First-principles data

With GGA-PBEsol, we obtain for ordered CaMg1.5Zn0.5 (R-3m) an electronic DOS in a window of about ±0.2 eV centered on the Fermi energy of 0.693 states/eV per atom, a polarization-averaged intraband plasma energy of 5.157 eV, an ωp (basal plane) of 5.070 eV, a c-axis Drude plasma frequency of 5.328 eV, a product of resistivity and electron mean free path, averaged over directions of 11.91 10⁻¹⁶ Ω m² and an ab-plane ρ × λ of 12.27 10⁻¹⁶ Ω m².
Calculations on NbRu2Al (Fm-3m) (+1.6% uniaxial strain along [001]) with LDA yield an electronic DOS in a window of about ±0.2 eV centered on the Fermi energy of 0.087 states/eV per atom, a strain energy Es of 3.786 meV per atom and a uniaxial stress (+ tensile, − compressive) of 5.343 GPa.
Calculations on CoNi5 (P4/mmm) (-0.8% uniaxial deformation along [110]) with HSE03 yield an electronic DOS in a window of about ±0.2 eV centered on the Fermi energy of 0.431 states/eV per atom, a spin polarisation near the Fermi level of -55.68 % and a highest spin magnetic moment among all atomic sites of 2.208 Bohr magnetons.
With GGA-PBEsol, we obtain for MnCoTe (F-43m) (+3% axial strain along [111] at fixed cross-section) an electronic DOS in a window of about ±0.2 eV centered on the Fermi energy of 0.442 states/eV per atom, an average Fermi velocity of 4.361 10⁵ m/s, a spin polarisation near the Fermi level of 99.98 %, a highest spin magnetic moment among all atomic sites of 3.499 Bohr magnetons, a strain energy Es of 8.874 meV per atom and a uniaxial stress (+ tensile, − compressive) of 5.676 GPa.
With r²SCAN+rVV10, we obtain for VSnS2Se2 (P-3m1) an electronic DOS in a window of about ±0.2 eV centered on the Fermi energy of 0.278 states/eV per atom, a spin polarisation near the Fermi level of 86.12 % and a highest spin magnetic moment among all atomic sites of 1.388 Bohr magnetons.
Calculations on ScTi2N3 (P-3m1) with HSE yield an electronic DOS in a window of about ±0.2 eV centered on the Fermi energy of 0.237 states/eV per atom, a Hill shear modulus of 190.8 GPa, a Hill Young's modulus EH of 465.2 GPa, a single-crystal elastic constant C11 of 514.0 GPa, a single-crystal elastic constant C12 of 141.0 GPa and a single-crystal elastic constant C13 of 159.2 GPa.
Calculations on BaSrPdZn (R3m) (lattice parameters set to BaSrPdAl values) with GGA-PBEsol yield an electronic DOS in a window of about ±0.2 eV centered on the Fermi energy of 0.697 states/eV per atom, a polarization-averaged intraband plasma energy of 2.632 eV, an ωp (basal plane) of 2.585 eV, a c-axis Drude plasma frequency of 2.725 eV, a product of resistivity and electron mean free path, averaged over directions of 35.88 10⁻¹⁶ Ω m² and an ab-plane ρ × λ of 37.43 10⁻¹⁶ Ω m².
As measured, Mn3Pt (Pm-3m) has an ordered moment of 3 μB (for Mn, give or take 0.3, at 77 K, by neutron diffraction, on a powder). With GGA-PBEsol, we obtain for Mn3Pt (Pm-3m) an electronic DOS in a window of about ±0.2 eV centered on the Fermi energy of 1.211 states/eV per atom, an average Fermi velocity of 3.556 10⁵ m/s, a spin polarisation near the Fermi level of 15.87 % and a highest spin magnetic moment among all atomic sites of 0.538 Bohr magnetons.
With r²SCAN, we obtain for MgScCu3Ag (R3m) an electronic DOS in a window of about ±0.2 eV centered on the Fermi energy of 0.508 states/eV per atom.
Calculations on Ti4O (Pm-3m) with r²SCAN+rVV10 yield an electronic DOS in a window of about ±0.2 eV centered on the Fermi energy of 0.690 states/eV per atom.
Calculations on Sr2InO4 (I4/mmm) with HSE yield an electronic DOS in a window of about ±0.2 eV centered on the Fermi energy of 0.368 states/eV per atom, a Hill shear modulus of 51.88 GPa, a Hill Young's modulus EH of 134.2 GPa, a single-crystal elastic constant C11 of 191.9 GPa, a single-crystal elastic constant C12 of 48.74 GPa and a single-crystal elastic constant C13 of 72.35 GPa.
With r²SCAN, we obtain for Zr2VZn (P4/mmm) an electronic DOS in a window of about ±0.2 eV centered on the Fermi energy of 1.340 states/eV per atom, an average Fermi velocity of 2.777 10⁵ m/s, a polarization-averaged intraband plasma energy of 4.380 eV, an ωp (basal plane) of 4.674 eV, a c-axis Drude plasma frequency of 3.723 eV and a product of resistivity and electron mean free path, averaged over directions of 9.037 10⁻¹⁶ Ω m².
With rSCAN, we obtain for ZrPt2Cu (I4/mmm) (lattice parameters set to TiPt2Cu values) an electronic DOS in a window of about ±0.2 eV centered on the Fermi energy of 0.337 states/eV per atom and an average Fermi velocity of 6.160 10⁵ m/s.
Calculations on PtTe (R-3m) (-2.4% uniaxial deformation along [1-100]) with rVV10 yield an electronic DOS in a window of about ±0.2 eV centered on the Fermi energy of 0.515 states/eV per atom, an average Fermi velocity of 7.286 10⁵ m/s, a strain energy Es of 3.542 meV per atom and a uniaxial stress (+ tensile, − compressive) of -1.887 GPa.
Calculations on Ni2Al (Cmc21) (at 10 GPa) with r²SCAN+rVV10 yield an electronic DOS in a window of about ±0.2 eV centered on the Fermi energy of 0.677 states/eV per atom.
Calculations on rock-salt ScSe (Fm-3m) with LDA yield an electronic DOS in a window of about ±0.2 eV centered on the Fermi energy of 0.559 states/eV per atom and an average Fermi velocity of 6.974 10⁵ m/s.